DFT results

LDA predicts that OsO4 in C2/c has a volume of 14.0 Å³ per atom. Measurements on OsO4 (C2) find a volume of 16.43 Å³/atom (diffraction).

HSE06+D3 predicts that 1:2 ordered perovskite Ba3MgNb2O9 has a volume of 13.2 Å³ per atom. Measurements on it find a volume of 13.64 Å³/atom (diffraction).

vdW-DF3-opt2 predicts that rhombohedral V2O3 has a volume of 9.5 Å³ per atom. In the lab, it shows a volume of 9.86 Å³/atom (diffraction).

optB88-vdW gives Cr2SiO4 in No. 70 a volume of 11.0 Å³ per atom. Experiment gives Cr2SiO4 (Fddd) a volume of 10.89 Å³/atom (diffraction).

SCAN predicts that Na3VB6O13 in No. 19 has a volume of 10.4 Å³ per atom. In experiments on it, the volume is 10.77 Å³/atom (273 K, diffraction).

vdW-DF-cx gives BaSnS2 in No. 14 a volume of 28.1 Å³ per atom. In the lab, it shows a volume of 28.57 Å³/atom (diffraction).

GGA-PBE predicts that Bi6Cu3S10I in No. 62 has a volume of 24.7 Å³ per atom. When Bi6Cu3S10I (Pnma) is measured, the volume is 23.98 Å³/atom (296 K, diffraction).

revPBE+D3 predicts that Ba9SrTi10O30 in No. 75 has a volume of 12.8 Å³ per atom.

vdW-DF3-opt2 gives Cs in No. 225 a volume of 105.4 Å³ per atom. In the lab, Cs (Im-3m) shows a volume of 111.66 Å³/atom (78 K, diffraction).

HSE predicts that WOF4 in No. 2 (remark: it relaxed far from the starting structure) has a volume of 19.4 Å³ per atom. Experiment gives WOF4 (C2/m) a volume of 14.86 Å³/atom (diffraction).

r²SCAN+D4 predicts that SrMgSnSe4 in No. 43 has a volume of 28.8 Å³ per atom. In the lab, it shows a volume of 28.47 Å³/atom (293 K, diffraction).

r²SCAN0 predicts that L12 TaRh3 has a volume of 14.1 Å³ per atom. When TaRh3 (Pm-3m) is measured, the volume is 14.38 Å³/atom (diffraction).

MS2 predicts that orthorhombic CaZrO3 in No. 62 has a volume of 12.9 Å³ per atom. Experiment gives CaZrO3 (Pnma) a volume of 12.87 Å³/atom (diffraction).

r²SCAN gives tetragonal Na3SbS4 in P-421c a volume of 23.3 Å³ per atom. When it is measured, the volume is 23.39 Å³/atom (diffraction).

vdW-DF3-opt2 gives pyrochlore Sn2Ta2O7 a volume of 13.8 Å³ per atom. Experimentally, Sn2Ta2O7 (Fd-3m) has a volume of 13.04 Å³/atom (diffraction).

r²SCANh gives MnBr2 in No. 164 a volume of 28.2 Å³ per atom.

HSE predicts that lacunar spinel GaNb4S8 has a volume of 19.2 Å³ per atom. As measured, it has a volume of 19.15 Å³/atom (50 K, diffraction).

PET-OMat (a learned potential that was trained on PBE), at its own relaxed structure and not DFT's predicts that YGa in No. 63 has a volume of 24.1 Å³ per atom. In the lab, it shows a volume of 23.79 Å³/atom (diffraction).

GGA-PBE predicts that Ag2PdO2 in No. 71 has a volume of 14.3 Å³ per atom. When it is measured, the volume is 13.56 Å³/atom (diffraction).

optB88-vdW gives W5B21 in P63/m a volume of 8.6 Å³ per atom.

r²SCAN+D3 predicts that hexagonal TaB2 has a volume of 9.0 Å³ per atom. In the lab, TaB2 (P6/mmm) shows a volume of 8.98 Å³/atom (diffraction).

r²SCAN predicts that lacunar spinel GaV4Se8 in No. 216 has a volume of 20.4 Å³ per atom. Experiment gives it a volume of 20.02 Å³/atom (diffraction).

vdW-DF-cx gives fluorite EuF2 a volume of 16.2 Å³ per atom. Measurements on EuF2 (Fm-3m) find a volume of 16.23 Å³/atom (diffraction).

OFR2 gives C54-TiSi2 a volume of 13.9 Å³ per atom. Measurements on it find a volume of 14.14 Å³/atom (diffraction).

r²SCAN+U, at 300 K with vibrations predicts that Tb3Fe5O12 garnet has a volume of 12.1 Å³ per atom. When it is measured, the volume is 12.02 Å³/atom (diffraction).

GGA-PBE predicts that spinel HgIn2S4 has a volume of 24.1 Å³ per atom. When it is measured, the volume is 22.57 Å³/atom (diffraction).

r²SCAN+D4 predicts that Cs2AgInCl6 double perovskite has a volume of 28.7 Å³ per atom. Experiment gives it a volume of 28.68 Å³/atom (213 K, diffraction).

HSE gives BaMgF4 in Cmc21 a volume of 14.8 Å³ per atom. In the lab, it shows a volume of 14.44 Å³/atom (100 K, diffraction).

RPBE predicts that α-Sb2Te3 (remark: it relaxed far from the starting structure) has a volume of 43.0 Å³ per atom. When Sb2Te3 (R-3m) is measured, the volume is 31.24 Å³/atom (diffraction).

HSEsol gives TaCl5 in No. 12 a volume of 30.2 Å³ per atom. In the lab, it shows a volume of 26.38 Å³/atom (193 K, diffraction).

PBE+U gives CrBr3 in No. 148 a volume of 32.5 Å³ per atom. In the lab, it shows a volume of 25.74 Å³/atom (diffraction).

vdW-DF3-opt2 gives β-SeCl4 a volume of 25.9 Å³ per atom. In experiments on it, the volume is 27.18 Å³/atom (diffraction).